{"compound": "orthorhombic magnesium silicon nitride", "system": "(100) surface plane, 5.3 Å thick", "observed": "bulk MgSiN2 (wurtzite-type superstructure, orthorhombic, Pna21): band gap 5.6 eV (powder, X-ray absorption and emission spectroscopy)", "method": "GGA-PBE", "theoretical E_gap [eV]": 2.5}
{"compound": "thorium mononitride", "system": "(001) film, ca. 13 Å thick, outermost thorium exchanged for hafnium", "method": "GGA-PBEsol", "nearest-neighbor distance averaged over all atoms [Å]": 2.288, "separation of the outermost nuclei along the surface normal [Å]": 9.784, "substituent–host NN distance in the slab [Å]": 2.052}
{"compound": "CaMg2Bi2 intermetallic", "system": "(11-20) film, ca. 10 Å thick, outermost bismuth exchanged for nitrogen", "method": "GGA-PBE", "nearest-neighbor distance averaged over all atoms [Å]": 2.336, "separation of the outermost nuclei along the surface normal [Å]": 6.769, "substituent–host NN distance in the slab [Å]": 2.012}
{"compound": "Sc4GaN5", "space_group": "R-3m", "system": "neutral Ga vacancy, 40-atom cell", "method": "GGA-PBE", "average nearest-neighbor outward relaxation at the defect site [Å]": 0.106, "largest displacement of a host atom [Å]": 0.106}
{"compound": "tetragonal NiCuAl2 intermetallic", "space_group": "P4/mmm, no. 123", "system": "(110) surface plane, 8.2 Å thick", "method": "GGA-PBEsol", "nearest-neighbor distance averaged over all atoms [Å]": 2.463, "geometric slab thickness excluding atomic radii [Å]": 6.319, "shortest interatomic distance [Å]": 2.384}
{"compound": "tetragonal ordered AlP0.6Sb0.4", "space_group": "I-4m2, no. 119", "system": "(100) surface plane, 8.1 Å thick", "method": "GGA-PBEsol", "electron affinity (EA) [eV]": 4.4}
{"compound": "double perovskite barium nickel tungstate", "observed": "volume 13.11 Å³/atom (diffraction)", "method": "GGA-PBEsol", "atomic volume [Å³/atom]": 13}
{"compound": "trigonal ordered Mg0.5Cd0.5S0.5Se0.5", "space_group": "P3m1, no. 156", "system": "neutral magnesium on the cadmium site, 36-atom supercell, referenced to the pure elements", "method": "rev-vdW-DF2", "remark": "doubtful: it includes the strain energy of another functional's geometry", "defect formation energy [eV]": -1.6}